Simulation summary

compound	space group	case	experiment	method	remark	result
C14 Laves phase NbFe2	P63/mmc	-	a = 4.831, c = 7.882 Å (C14, 298 K)	vdW-DF-cx	-	unit-cell parameter a 4.713 angstrom; c lattice constant 7.766 angstrom
palladium thiophosphate	P-3m1	-	a = 6.836, c = 7.239 Å (trigonal, single crystal)	vdW-DF3-opt2	-	unit-cell parameter a 6.834 angstrom; c lattice constant 7.297 angstrom
W	Im-3m	-	C44 = 151 GPa (bcc, single crystal, 298 K)	DFT-HSE06	-	C33 596 GPa; C44 172 GPa; C66 172 GPa
orthorhombic germanium monosulfide	Pnma	-	a = 10.47, b = 3.64, c = 4.3 Å (295 K, on the paper's own axes)	DFT-PBE	-	unit-cell parameter a 10.791 angstrom; cell parameter along the b axis 3.664 angstrom; c lattice constant 4.470 angstrom
copper diphosphide	P21/c	-	a = 5.8, b = 4.806, c = 7.526 Å (X-ray diffraction, on the paper's own axes)	OFR2	-	unit-cell parameter a 5.755 angstrom; cell parameter along the b axis 4.788 angstrom; c lattice constant 7.477 angstrom; β angle 112.58 °
B11 Li6 O22 Rb5	C2	-	-	revPBE	-	unit-cell parameter a 12.012 angstrom; cell parameter along the b axis 7.243 angstrom; c lattice constant 14.318 angstrom; β angle 108.34 °
CuAu-type NbIr	-	-	-	r2SCAN+D3	-	C33 487 GPa; C44 144 GPa; C66 51.2 GPa
strontium yttrium niobate	P21/c	-	-	r2SCAN+D3	-	heat of formation -3.43 eV atom⁻¹
TlBiS2	R-3m	on the r2SCAN+rVV10 structure	band gap = 0.4 eV	LC-ωPBE	-	calculated minimum direct band gap 4.72 eV
magnesium oxide	-	-	zone-centre LO phonon = 718 cm⁻¹ (NaCl type)	r2SCAN+rVV10	-	highest Γ phonon frequency (with NAC) 725 1/cm; νLO(Γ) 725 1/cm
Tl2SnS3	C2/m	on the r2SCAN+rVV10 structure	band gap = 1.44 eV (monoclinic)	B3LYP	-	calculated minimum direct band gap 1.89 eV
Ca2 O7 Si2 Zn1	P-421m	-	-	DFT-HSE06	-	heat of formation -2.86 eV atom⁻¹
Nd3 Te4	I-43d	-	a = 9.43 Å (diffraction)	HSEsol	-	unit-cell parameter a 9.399 angstrom
kamiokite (Fe2Mo3O8)	-	-	-	revTPSS	-	magnetization M 0.01 μB per atom
Mo4 O15 Y2	P21/c	r2SCAN-optimized structure	optical gap = 3.5 eV (roughly, from a Tauc plot for an indirect gap, at an unstated temperature, by diffuse reflectance, on a powder)	TASK	-	calculated electronic band gap 4.16 eV
Pr1 Pt1	Pnma	-	Pr1 Pt1 (Cmcm): formation enthalpy = -206.9 kJ/mol (298 K, high temperature calorimetry)	r2SCAN+D3	-	heat of formation -1.19 eV atom⁻¹
Li	Im-3m	-	a = 3.509 Å (bcc, 293 K)	LAK	-	unit-cell parameter a 3.471 angstrom
Au2 V1	Cmcm	-	-	r2SCAN+D3	-	heat of formation -0.15 eV atom⁻¹
Nb4AlC3 MAX phase	-	-	a = 3.13, c = 24.12 Å	PBE+D3	-	unit-cell parameter a 3.120 angstrom; c lattice constant 24.059 angstrom
Ba3 Cl1 O10 P3	Pca21	r2SCAN-optimized structure	-	HSE06 with spin-orbit coupling	-	calculated minimum direct band gap 7.03 eV
Ce1 Pt1	Cmcm	-	formation enthalpy = -207.6 kJ/mol (298 K, high temperature calorimetry)	vdW-DF3-opt2	-	heat of formation -1.05 eV atom⁻¹
barium manganite	P63mc	lattice parameters and atomic positions from r2SCAN+rVV10	-	DFT-HSE06	on the structure from r²SCAN+rVV10, of the electrons alone, at long wavelengths	refr. index 2.14; optical birefringence 0.479
zinc-blende AlAs	F-43m	-	C44 = 59.5 GPa (zinc blende, 300 K)	PBE+D3	-	C33 109 GPa; C44 53.2 GPa; C66 53.2 GPa
delafossite PdCrO2	-	-	-	rVV10	-	C33 469 GPa; C44 46.4 GPa; C66 62.2 GPa
chalcopyrite AgFeSe2	-	-	-	DFT-PBEsol	-	Fe spin moment 2.93 μ_B
ilmenite sodium bismuthate	R-3	-	-	HSEsol	-	calculated minimum direct band gap 2.95 eV
bismuth zinc oxyborate	Pba2	-	a = 10.823, b = 11.016, c = 4.884 Å (293 K, diffraction, on the paper's own axes)	revTPSS	-	unit-cell parameter a 10.856 angstrom; cell parameter along the b axis 10.989 angstrom; c lattice constant 4.917 angstrom
ThO2	Fm-3m	-	C44 = 79.7 GPa (fluorite, single crystal)	BEEF-vdW	-	C33 342 GPa; C44 64.7 GPa; C66 64.7 GPa
Cl3 Hg1 Tl1	Pnma	-	-	vdW-DF2	-	heat of formation -0.95 eV atom⁻¹
NiAs-type PtSn	P63/mmc	-	formation enthalpy = -117.2 kJ/mol (298 K, direct calorimetry)	r2SCAN+rVV10, corrected for spin-orbit coupling	-	heat of formation -0.58 eV atom⁻¹
gamma′-Fe4N	Pm-3m	-	a = 3.795 Å (antiperovskite, bulk)	RPBE	-	unit-cell parameter a 3.826 angstrom
Sn3 Zr5	P63/mcm	-	formation enthalpy = -0.7379 eV/atom (direct synthesis calorimetry)	r2SCAN0	-	heat of formation -0.71 eV atom⁻¹